Calculated properties

Within rVV10, SSeTe₂V₂ (R3m) is found to have an E_f of -0.5 eV atom⁻¹.
AlMg₂Ru (P6₃/mmc) was studied in HSE06 (remark: doubtful: it includes the strain energy of another functional's geometry), where its E_f equals -0.3 eV atom⁻¹.
Within HSE06, Mo₃Nb₄Ni (Pmmm) is found to have an E_f of -0.1 eV atom⁻¹.
K₄Pt₂S₂SeTe (Cm) was studied in HSE06, where its E_f equals -1.0 eV atom⁻¹.
Sn5PbS2Se4 (C2/m) was studied in SOGGA, where its E_f equals -0.5 eV atom⁻¹.
Within r²SCAN, HIIn (Immm) (remark: doubtful: it relaxed to a cell whose proportions differ from the given one's by over 8%) is found to have an E_f of -0.4 eV atom⁻¹.
Within HSE06, C₄Ta₃Zr (Pmmm) is found to have an E_f of -0.8 eV atom⁻¹.
NTi₂ (P3̄1m) was studied in rMS-RPBEl, where its E_f equals -1.2 eV atom⁻¹. When NTi2 (P42/mnm) is measured, the formation enthalpy is -397.4 kJ/mol (handbook value quoted as experimental).
Within r²SCAN+SOC, AuCaGaPd (R3m) is found to have an E_f of -0.7 eV atom⁻¹.
AlIn₂S₂Se₂ (C2/m) was studied in LDA, where its E_f equals -0.7 eV atom⁻¹.
In₂MgO₆Zn₂ (R3m) was studied in optB88-vdW, where its E_f equals -2.0 eV atom⁻¹.
Within r²SCAN, BaCl₂N₄Sr₃ (P1) is found to have an E_f of -1.4 eV atom⁻¹.
La3SbAs2 (Immm) was studied in PET-OMAD-S (machine-learned potential), where its E_f equals -1.3 eV atom⁻¹.
Within r²SCAN+D3(BJ)-ATM+SOC, Br₃ClCs₂I₂Sn (Fmm2) is found to have an E_f of -1.6 eV atom⁻¹.
Within LDA, HgZn4Se3Te2 (Imm2) is found to have an E_f of -0.5 eV atom⁻¹.
Within PET-MAD-S 1.6 (machine-learned potential), HfMg₂Pt₄Zr (P4/mmm) is found to have an E_f of -1.1 eV atom⁻¹.
Within OFR2, Br₂Cl₃Fr₂Na₃ (Cm) is found to have an E_f of -1.9 eV atom⁻¹.
Fe₂GeZn₂ (P3̄m1) was studied in PET-OMat-S (machine-learned potential), where its E_f equals 0.0 eV atom⁻¹.
Within HSE06, CaLaRhNi (Amm2) (remark: doubtful: it includes the strain energy of another functional's geometry) is found to have an E_f of -0.5 eV atom⁻¹.
AuF₆Sb (R3̄) was studied in BLYP, where its E_f equals -1.7 eV atom⁻¹.
Within LDA, GeRuV (P6̄m2) is found to have an E_f of -0.3 eV atom⁻¹.
Within PBEsol, GaH₂K (Cmcm) is found to have an E_f of -0.3 eV atom⁻¹.
Within HSE06, AuCaSbSr (F4̄3m) is found to have an E_f of -1.0 eV atom⁻¹.
Within SevenNet-0 (machine-learned potential), Cl₂Li₄O (I4/mmm) is found to have an E_f of -1.8 eV atom⁻¹.
S₅TeY₄ (C2/m) was studied in r²SCAN, where its E_f equals -2.2 eV atom⁻¹.
Within PBEsol, MoNbO₄ (P4̄2₁m) is found to have an E_f of -2.3 eV atom⁻¹.
SrCuSbF (P4/nmm) was studied in r²SCAN, where its E_f equals -1.9 eV atom⁻¹.
Within MACE-MPA-0 (machine-learned potential), Cu₂GeMgO₄ (I4̄) is found to have an E_f of -1.5 eV atom⁻¹.
Within PBEsol, CsTaOI3Br (P1) (remark: doubtful: it includes the strain energy of another functional's geometry) is found to have an E_f of -1.5 eV atom⁻¹.
In₂Li₂STe₃ (C2) was studied in r²SCAN+D3(BJ)-ATM, where its E_f equals -0.9 eV atom⁻¹.
Mg3Zn3Se5Te (P3m1) was studied in LAK (remark: doubtful: it includes the strain energy of another functional's geometry), where its E_f equals -1.1 eV atom⁻¹.
Within r²SCAN, PtZn₂Zr (F4̄3m) is found to have an E_f of -0.7 eV atom⁻¹.